DFT results

With PET-OMAD-S (machine-learned potential), we obtain for SnPb4S2Te3 (I4mm) (+1.6% (001) biaxial strain) a volume of 31 Å³/atom.
With GGA-PBEsol, we obtain for Ga6AlN2P5 (Cm) a volume of 17 Å³/atom.
With GGA-PBEsol, we obtain for PtNi2Ge4 (R-3m) (+2.4% (0001) biaxial strain) a volume of 16 Å³/atom.
Calculations on HfO2 (Pbcn) (+0.75% uniaxial strain along [001]) with MS-PBEl yield a volume of 12 Å³/atom. When unstrained HfO2 (P21/c) is measured, the volume is 11.53 Å³/atom (diffraction).
With r²SCAN, we obtain for Ti4Ru3 (R-3) a volume of 15 Å³/atom.
With r²SCAN, we obtain for Ta7Co (Pm-3) (+0.75% biaxial strain in the (001) plane) a volume of 17 Å³/atom.
Calculations on fluorite-type NpH2 with r²SCAN (remark: not the ground state) yield a volume of 12 Å³/atom.
With MACE-MPA-0 (machine-learned potential), we obtain for GeTe3 (P4/mmm) a volume of 30 Å³/atom.
Calculations on TaCoTe2 (P21/c) (at p = 6 GPa) with r²SCAN+D3(BJ) yield a volume of 20 Å³/atom. In experiments on TaCoTe2 (P21/c) at ambient pressure, the volume is 22.21 Å³/atom (298 K, diffraction).
With GGA-PBEsol, we obtain for YbGa2P2 (P-3m1) a volume of 19 Å³/atom.
Calculations on RbCNS (Pbcm) with CHGNet 0.3.0 (machine-learned potential) yield a volume of 25 Å³/atom.
With SevenNet-l3i5 (machine-learned potential), we obtain for YGe3 (Cmcm) (at p = 6 GPa) a volume of 20 Å³/atom.
With LDA, we obtain for IrGe (Pnma) a volume of 15 Å³/atom. In the lab, it shows a volume of 15.37 Å³/atom (diffraction).
With PET-OMat-S (machine-learned potential), we obtain for Nb7Ni (R-3m) (+0.5% uniaxial strain along [11-20]) a volume of 17 Å³/atom.
Calculations on Hf6SnBi2 (P-62c) with GGA-PBEsol yield a volume of 22 Å³/atom.
Calculations on Ti2RuRh5 (I4/mmm) with GGA-PBEsol yield a volume of 14 Å³/atom.
Calculations on Sc4PtNi2Al (R-3m) (-1.5% biaxial strain in the (0001) plane) with GGA-PBEsol yield a volume of 17 Å³/atom.
Calculations on antiperovskite Ba3SnO (Pm-3m) with LC-ωPBE yield a volume of 32 Å³/atom. In experiments on it, the volume is 32.34 Å³/atom (diffraction).
With GGA-PBEsol, we obtain for chalcopyrite AgGaSe2 (I-42d) a volume of 24 Å³/atom. Experiment gives AgGaSe2 (I-42d) a volume of 24.42 Å³/atom (diffraction).
With GAM, we obtain for CaHfPb2O6 (F-43m) a volume of 15 Å³/atom.
With r²SCAN, we obtain for La2Zr2O7 pyrochlore (+1.2% (111) biaxial strain) a volume of 15 Å³/atom. Experiment gives unstrained La2Zr2O7 (Fd-3m) a volume of 14.35 Å³/atom (diffraction).
With SevenNet-l3i5 (machine-learned potential), we obtain for LaInAl2O6 (R32) a volume of 11 Å³/atom.
With r²SCAN+D3(BJ), we obtain for cinnabar (HgS) (P3221) (-1.5% biaxial strain in the (11-20) plane) a volume of 24 Å³/atom. As measured, unstrained HgS (P3221) has a volume of 23.55 Å³/atom (diffraction).
With r²SCAN, we obtain for Zr3Pd4In2 (P-3m1) (at p = 9 GPa) a volume of 17 Å³/atom.
With rigid-ion Morse (force field), we obtain for Ca4ZnO5 (I4) (+0.5% (001) biaxial strain) a volume of 13 Å³/atom.
With SevenNet-0 (machine-learned potential), we obtain for Y2TaP3O (Immm) a volume of 20 Å³/atom.
With HSE, we obtain for SiC2N4 (Pn-3m) (+1% (001) biaxial strain) a volume of 21 Å³/atom.
With rev-vdW-DF2, we obtain for AuGeSb (F-43m) a volume of 24 Å³/atom.
Calculations on AgLaSe2 (R-3m) with MACE-MPA-0 (machine-learned potential) yield a volume of 26 Å³/atom.
With rVV10, we obtain for C8H18N2O4 (C2/m) (at p = 4 GPa) a volume of 7 Å³/atom. Experiment gives C8H18N2O4 (C2/m) at ambient pressure a volume of 8.38 Å³/atom (298 K, diffraction).
With r²SCAN+D3(BJ), we obtain for PI5 (P4/nmm) a volume of 40 Å³/atom.
With PET-MAD-S 1.6 (machine-learned potential), we obtain for WMo2Ni2 (I4mm) a volume of 14 Å³/atom.